Ba$_2$CuScO$_4$ (space group P4/mmm) by PBEsol → lattice constant a 4.110 Å, lattice constant c 7.940 Å
CrTaC$_2$ (10$\bar{1}$0) surface (space group R$\bar{3}$m), 4.4 Å film by PBEsol → magnetic moment 0.15 μB/atom
ordered Sn$_{0.5}$Ge$_{0.5}$ (space group P3m1), neutral Cu interstitial, 24-atom cell by PBEsol → density of states within about 0.4 eV of the Fermi level 0.145 states/eV per atom
Li$_2$AgCd (1 0 0) surface (space group F$\bar{4}$3m), 9.2 Å film by PBEsol → work function 3.83 eV
Hf$_2$ZrC$_3$ (space group Immm) by PBEsol → density 10.82 g/cm³, mean distance to the nearest neighbour 2.305 Å, lattice constant a 3.273 Å, lattice constant b 4.625 Å, lattice constant c 9.816 Å, mean distance from Zr to its 6 nearest neighbours 2.322 Å
GeC3 (space group P-4m2) by PBEsol → lattice constant a 2.838 Å, lattice constant c 4.227 Å, density 5.299 g/cm³, mean distance to the nearest neighbour 1.715 Å, mean distance from C to its 4 nearest neighbours 1.736 Å
Ga3AsSb2 (space group P3m1), (11-20) surface, 6.3 Å film by CHGNet 0.3.0 (machine-learned potential) → surface energy 0.23 J/m2
VC, (001) slab, about 8 Å thick, with Zr for the outermost V by PBEsol → density of states within about 0.2 eV of the Fermi level 0.480 states/eV per atom
cubic CdSe (space group F$\bar{4}$3m) by PBE+D4 → computed band gap 0.56 eV [measured: band gap = 1.7 eV (zincblende, 300 K)]
YRu$_3$AlSi (space group P$\bar{6}$m2), Ti at the Y position, 1 in 6 by r2SCAN → density of states within about 0.4 eV of the Fermi level 0.835 states/eV per atom
WMoSTe3 (space group P3m1), Br substituting for S, under +2.4% of biaxial strain in the (0001) plane (on the ordered crystal's own axes), 1 in 4 by rev-vdW-DF2 → lattice constant a 3.523 Å, lattice constant c 13.62 Å, mean distance from the doped site to its 3 nearest neighbours 2.681 Å, change in volume per atom 1.269 %
HfSiO$_4$ (space group F$\bar{4}$3m) by SevenNet-l3i5 (machine-learned potential) → formation energy -3.07 eV/atom [measured: HfSiO4 (hafnon (zircon structure), I41/amd): formation enthalpy = -2050.6 kJ/mol (298 K, drop solution calorimetry)]
Mg$_3$Au (space group P6$_3$/mmc) by PBEsol → density of states within about 0.2 eV of the Fermi level 0.294 states/eV per atom
CsTl3Sn2Cl12 (space group P-4m2) by LDA (remark: doubtful: it includes the strain energy of another functional's geometry) → energy of mixing from Tl2SnCl6 and Cs2SnCl6 in the Fm-3m structure 3.283 meV/atom
Ga$_3$SeS$_2$ (space group C2/m), two-dimensional crystal, 1 layer by vdW-DF-cx (remark: doubtful: it includes the strain energy of another functional's geometry) → formation energy -0.65 eV/atom
GeBiInTe4 (space group R3m) by PET-OMAD-S (machine-learned potential) (remark: doubtful: it includes the strain energy of another functional's geometry) → formation energy -0.19 eV/atom
Ga$_2$AlNAs$_2$ (1 0 0) surface (space group I$\bar{4}$m2), 7.6 Å film by PBE → work function 4.74 eV
NaAlSi (1 0 0) surface (space group P4/nmm), 6.1 Å film by RPBE+D3 → density of states within about 0.2 eV of the Fermi level 0.285 states/eV per atom
TaWSe$_4$ (space group C2/m), two-dimensional crystal, 1 layer by PBE+D3(BJ) → density of states within about 0.2 eV of the Fermi level 0.572 states/eV per atom
hexagonal Ni$_3$N, neutral interstitial N, 24-atom cell, Ni-rich by LDA (remark: doubtful: it includes the strain energy of another functional's geometry) → formation energy 1.56 eV
LaRu$_2$P$_2$ (1 0 1) surface (space group I4/mmm), 3.8 Å film by PBE → density of states within about 0.2 eV of the Fermi level 1.192 states/eV per atom
Fe3Co2Ni (space group Cmmm) by PBE → density of states within about 0.2 eV of the Fermi level 0.878 states/eV per atom, spin polarisation near the Fermi level -70.78 %, largest spin moment on one atom 2.774 μB
ordered W$_{0.25}$Mo$_{0.75}$N (space group P$\bar{3}$m1) by PBE → lattice constant a 2.857 Å, lattice constant c 11.46 Å
GaAl$_5$As$_6$ (space group Pmm2), P at the As position (site 2 of 4), 1 in 12 by PET-OMAD-S (machine-learned potential) → substitution energy -0.20 eV
Sb$_2$SeTe$_2$, neutral Sb monovacancy (next to 3 Se and 3 Te) in a sheet, 35-atom cell by PBEsol (remark: doubtful) → work function 5.52 eV
ordered Hf$_{0.5}$Ti$_{0.5}$N (11$\bar{2}$0) surface (space group P$\bar{6}$m2), 9.1 Å film by PBE (remark: doubtful: it includes the strain energy of another functional's geometry) → surface energy 2.68 J/m2
rock-salt NbC (space group Fm-3m) by PET-MAD-S 1.6 (machine-learned potential) → shear modulus (Hill average) 104.5 GPa, Young's modulus (Hill average) 269.5 GPa, elastic constant C11 495.4 GPa, elastic constant C12 72.00 GPa, elastic constant C44 62.39 GPa [measured: shear modulus = 198 GPa (room-temperature experiment of Brown et al. 1966), Young's modulus = 455 GPa (nanoindentation), C11 = 620 GPa (rock salt, single crystal), C12 = 200 GPa (rock salt, single crystal), C44 = 150 GPa (rock salt, single crystal)]
Y$_2$O$_3$ (0001) surface (space group R$\bar{3}$c), 5.0 Å film by PBE0@PBE → ionization potential 4.94 eV
WTi3C4 (space group R-3m) by r2SCAN+SOC (remark: doubtful: it includes the strain energy of another functional's geometry) → formation energy -0.80 eV/atom
antifluorite Na$_2$Te by LDA → computed smallest direct gap 2.160 eV
Si7C (space group P-1), B substituting for C, 1 in 4 by optB88-vdW (remark: doubtful: it includes the strain energy of another functional's geometry) → substitution energy -0.71 eV
In$_3$P$_2$As (space group P3m1) by PBE → lattice constant a 4.257 Å, lattice constant c 10.43 Å